{"formula": "CdTaO₃", "sg": "Pm-3m", "xc": "vdW-DF", "lowest optical phonon frequency at Γ (imaginary shown as negative) [1/cm]": 67.36}
{"formula": "GaAlP₂", "sg": "P-4m2", "xc": "DFT-PBEsol", "volume per atom [A^3/atom]": 20}
{"formula": "ZrNbRu₂Si₂", "sg": "Pm", "case": "at 4 GPa", "xc": "PET-OMAD-S (machine-learned potential)", "volume per atom [A^3/atom]": 15}
{"formula": "EuBi₃", "sg": "P4/mmm", "xc": "SevenNet-l3i5 (machine-learned potential)", "Debye temperature from elastic constants [K]": 71.88}
{"formula": "LaYPt₄Ga₄", "sg": "P4mm", "xc": "DFT-PBEsol", "E_form [eV/atom]": -1.0}
{"formula": "InGaPAs", "sg": "R3m", "xc": "PET-OMat-S (machine-learned potential)", "volume per atom [A^3/atom]": 25}
{"formula": "ZnTe", "sg": "F-43m", "xc": "DFT (LDA)", "Poisson's ratio (Hill)": 0.294, "longitudinal acoustic velocity (polycrystalline average) [km/s]": 3.928, "polycrystalline transverse sound velocity [km/s]": 2.120, "Debye temperature from elastic constants [K]": 233.9, "measured": "Poisson's ratio 0.3 (isotropic average of measured elastic constants), longitudinal speed of sound 3.8 km/s (298 K), Debye temperature 223 K"}
{"formula": "AuCuO", "sg": "Cmme", "case": "at 6 GPa", "xc": "hybrid DFT (HSE06)", "calculated direct band gap [eV]": 0.920}
{"formula": "NiPS₃", "sg": "C2/m", "xc": "vdW-DF-cx", "remark": "not the ground state", "magnetic moment per atom [μB/atom]": 0.3}
{"formula": "MgSiO₃", "sg": "C2/m", "case": "+2.25% uniaxial strain along [010], other dimensions held", "xc": "DFT-PBE", "harmonic mean of the directional hole effective masses [mₑ]": 2.673, "strain energy [meV atom⁻¹]": 5.433, "uniaxial stress (+ tensile, − compressive) [GPa]": 7.293}
{"formula": "K2TaNbO6", "sg": "P4/mmm", "case": "+1.8% shear strain between [001] and [100]", "xc": "DFT (LDA)", "remark": "doubtful", "harmonic mean of the directional hole effective masses [mₑ]": 1.428}
{"formula": "Al4Se3S", "sg": "P3m1", "xc": "DFT (LDA)", "E_form [eV/atom]": -0.8}
{"formula": "Sr₂CuWO₆", "sg": "Fm-3m", "xc": "DFT (LDA)", "E_form [eV/atom]": -2.6}
{"formula": "Sr₂ZrTiO₆", "sg": "I4/m", "xc": "PET-OMat-S (machine-learned potential)", "volume per atom [A^3/atom]": 13}
{"formula": "1T-FeCl₂", "case": "-1% biaxial strain in the (0001) plane", "xc": "rev-vdW-DF2", "volume per atom [A^3/atom]": 20, "measured": "unstrained FeCl2 (R-3m): volume 21.91 Å³/atom (diffraction)"}
{"formula": "Ge₂ZrTiO₆", "sg": "Amm2", "xc": "DFT-PBE", "E_form [eV/atom]": -2.2}